[DFT-PBEsol] O₅SbTa (I4mm), at 15 GPa: calculated band gap E_g = 1.7 eV
[HSE06@PBE] polar orthorhombic HfO₂ (Pca2₁), +1.5% biaxial strain in the (001) plane: calculated band gap E_g = 6.3 eV [expt.: unstrained HfO2 (monoclinic, P21/c): band gap 5.7 eV]
[hybrid DFT (HSE06)] ordered Si₀.₅Sn₀.₅ (P6₃mc): calculated band gap E_g = 1.0 eV
[DFT (LDA)] AlAuSeTe (P4/nmm), -0.5% biaxial strain in the (001) plane: calculated band gap E_g = 0.0 eV
[HSE06@PBE] spinel N₄Sn₃ (remark: doubtful: the result may owe much to the strain of another method's geometry): calculated band gap E_g = 1.9 eV [expt.: band gap 1.55 eV (γ, spinel)]
[PBE0@PBE] ordered Hg₀.₂₅Zn₀.₇₅S (Pm), at 3 GPa: calculated band gap E_g = 3.1 eV
[DFT (LDA)] 2H-MoTe₂, +3.6% uniaxial strain along [1-100], other dimensions held: calculated band gap E_g = 0.6 eV [expt.: unstrained MoTe2 (2H (alpha), P63/mmc): band gap 0.96 eV (77 K, scanning tunneling spectroscopy)]
[DFT (LDA)] Ag₂BiCo (Fm3̄m), on the lattice of Ag2CoSn: calculated band gap E_g = 0.0 eV
[DFT (r2SCAN)] B2 InPd: calculated band gap E_g = 0.0 eV [expt.: band gap 0 eV (B2, a metal, no gap)]
[DFT-PBE] AgAu2N (P4/mmm), -1% biaxial strain in the (001) plane: calculated band gap E_g = 0.0 eV
[DFT-PBE] AsLiMn (P4/nmm), -0.5% biaxial strain in the (001) plane: calculated band gap E_g = 0.2 eV
[GLLB-SC] sinoite (N₂OSi₂), at 20 GPa: calculated band gap E_g = 8.7 eV